Computed values

[HSE06] cubic ordered BaZr0.5Ti0.5O3 (Fm-3m), -1.6% biaxial strain in the (110) plane: calculated band gap = 3.9 eV; vs measured: unstrained BaZr0.5Ti0.5O3 (alloy, Pm-3m): band gap 3.3 eV (diffuse reflectance)